{"formula": "AsCrSe4", "case": "two-dimensional crystal, ε_biax = +1.5% in plane", "xc": "DFT (LDA)", "work function [eV]": 5.76}
{"formula": "ordered Ga0.75Al0.25Sb", "sg": "R3m, #160", "case": "applied [0001]–[1-100] shear of +3.38%", "xc": "DFT-PBE", "energy relative to the unstrained cell [meV/atom]": 2.774, "shear stress [GPa]": 0.878}
{"formula": "Nb6NiZn", "sg": "Pm-3, #200", "xc": "PET-OMat-S (machine-learned potential)", "remark": "without LO-TO splitting", "top optical phonon [cm⁻¹]": 261}
{"formula": "C2Si2SnTi", "sg": "P3m1, #156", "xc": "DFT-PBE", "net moment [μB per atom]": 0.02}
{"formula": "BiSbS3", "sg": "R3m", "case": "-1.5% uniaxial strain along [1-100]", "xc": "PBE+D3(BJ)", "lattice constant a [Å]": 3.904, "lattice constant c [Å]": 27.39, "density [g/cm³]": 5.825, "mean distance to the nearest neighbour [Å]": 2.722, "shortest distance from S to its first shell of neighbours [Å]": 2.654, "longest distance from S to its first shell of neighbours [Å]": 2.949}
{"formula": "Br2MnO2Ti", "sg": "Pmm2, #25", "xc": "DFT-r2SCAN", "largest spin moment on one atom [μB]": 4.446}
{"formula": "antifluorite disodium telluride", "xc": "DFT (LDA)", "volume [Å³ per atom]": 30.1, "measured": "volume = 32.60 Å³/atom (diffraction)"}
{"formula": "ScRh3Co3P4", "sg": "Pm", "case": "-1.2% uniaxial strain along [010]", "xc": "PET-OMat-S (machine-learned potential)", "volume [Å³ per atom]": 12.8}